Simulation summary

Compound; Space group; System; Theory; Remark; Result; experiment
HfV₂WN₄; Pmm2; same cell size and shape as HfNb₂WN₄; DFT (r2SCAN); -; "avg. NN distance rNN 2.171 Å; mean distance between the vanadium site and the 6 closest atoms 2.219 Å"; -
dicalcium cuprate; Immm; +2% (100) biaxial strain, out-of-plane dimension fixed; hybrid DFT (HSE06); without LO-TO splitting; highest-frequency Γ mode without LO–TO splitting 580 cm^-1; unstrained Ca2CuO3 (Immm): highest zone-centre phonon = 670 cm⁻¹ (powder, FTIR transmission)
YCo3B2; P6/mmm; -; DFT (LDA); -; V/N 10.3 A^3/atom; volume = 11.18 Å³/atom (diffraction)
Ta₂CoRu₅; I4/mmm; at a pressure of 6 GPa; PBEsol+DMFT; -; computed bandgap energy 0.00 eV; -
AgSbSn₂; P4/mmm; -; DFT-PBEsol; -; bulk modulus B 66 GPa; -
AcAg₂BS₄; I222; -2.4% [100] uniaxial strain; PET-OMat-S (machine-learned potential); -; wavenumber of the lowest-lying optical phonon at the Brillouin zone centre (negative if imaginary) 32.58 cm^-1; -
Pb3O4; Pbam; -; DFT-PBEsol; without LO-TO splitting; highest-frequency Γ mode without LO–TO splitting 494 cm^-1; Pb3O4 (minium, P42/mbc): highest zone-centre phonon = 548 cm⁻¹ (powder, 295 K, micro-Raman)
Ga₄AlAs₃Sb₂; R3m; (101̄0) plane strained biaxially by +2.4%; DFT-PBEsol; -; V/N 25.8 A^3/atom; -
BeAg2SnTe4; I-42m; -; DFT-PBEsol; -; bulk modulus B 49 GPa; -
Ca₂Pd₂Mg; Immm; -; hybrid DFT (HSE06); -; near-Fermi-level density of states (DOS, window half-width ≈ 0.2 eV) 0.349 states/eV per atom; -
FeIr₃; P6₃/mmc; -; PET-OMat-S (machine-learned potential); not the ground state; formation energy per atom -0.05 eV atom⁻¹; -
CsCa₄P₂As; P4/mmm; -; DFT (LDA); -; "elastic stiffness coefficient c11 61.02 GPa; elastic stiffness coefficient c12 14.71 GPa; elastic stiffness coefficient c13 5.23 GPa; elastic stiffness coefficient c33 26.54 GPa; elastic stiffness coefficient c44 -0.95 GPa"; -
BaTiMnAs₂O; Pmmm; -; DFT-PBEsol; -; computed bandgap energy 0.00 eV; -
CdHgSeTe; I2₁2₁2₁; -; DFT-PBEsol; -; bulk modulus B 46 GPa; -
LuScSe₂; R3m; -; WC; -; "near-Fermi-level density of states (DOS, window half-width ≈ 0.2 eV) 0.366 states/eV per atom; ⟨vF⟩ 3.020 10⁵ m/s"; -
CdMgZnSSe₂; Cc; uniaxial ε_[010] = +1.5%, ε⊥ = 0; DD-r²SCANH; -; computed min. direct gap 3.192 eV; -
Pt₄NiAu; P4/mmm; -; DFT-PBEsol; -; "polycrystalline transverse sound velocity 1.858 km s⁻¹; elastic Debye temperature θD 255.3 K"; -
Ba₄Au₂CuAgAs₄; Imm2; -; PET-MAD-S 1.6 (machine-learned potential); -; formation energy per atom -1.00 eV atom⁻¹; -
InGaAl₂N₄; P4̄2m; at a pressure of 5 GPa; DFT (r2SCAN); -; "wavenumber of the lowest-lying optical phonon at the Brillouin zone centre (negative if imaginary) 164.6 cm^-1; isotropic average of the lattice thermal conductivity tensor at 300 K 103.4 W/m·K; κL perpendicular to c at 300 K 112.4 W/m·K; lattice contribution to the c-axis thermal conductivity at 300 K 85.44 W/m·K; isotropic average of the lattice thermal conductivity tensor at 300 K in the absence of isotopic disorder 106.0 W/m·K"; -
MgPt₆Ga; P4/mmm; -; DFT-PBEsol; -; "wavenumber of the lowest-lying optical phonon at the Brillouin zone centre (negative if imaginary) 72.28 cm^-1; phonon-limited in-plane resistivity ρab at 300 K 19.69 uOhm cm; e-ph resistivity at 300 K (I ∥ c) 21.37 uOhm cm; electron-phonon interaction constant lambda 0.460; electron mean free path (EMFP) at 300 K 5.230 nm"; -
Rh₄Sb₃AsSe₄; R3; -; r²SCAN+SOC; -; formation energy per atom -0.62 eV atom⁻¹; -
barium hexafluorotitanate; R3̄m; +2.4% [112̄0] uniaxial strain; r²SCAN+D3(BJ); -; "wavenumber of the lowest-lying optical phonon at the Brillouin zone centre (negative if imaginary) -34.58 cm^-1; mean electronic dielectric constant ε∞ 2.525; zero-frequency electronic refractive index (directional average) 1.589"; -
CuS; Pmmn; -; rVV10; without LO-TO splitting; highest-frequency Γ mode without LO–TO splitting 275 cm^-1; CuS (hexagonal covellite, P63/mmc): highest zone-centre phonon = 471 cm⁻¹ (film, Raman spectroscopy)
Sc₂AlF₉; P3̄m1; (0001) plane strained biaxially by -1.6%; DFT-PBEsol; -; "wavenumber of the lowest-lying optical phonon at the Brillouin zone centre (negative if imaginary) 28.17 cm^-1; mean electronic dielectric constant ε∞ 2.162; zero-frequency electronic refractive index (directional average) 1.470; birefringence (ne − no) 0.015"; -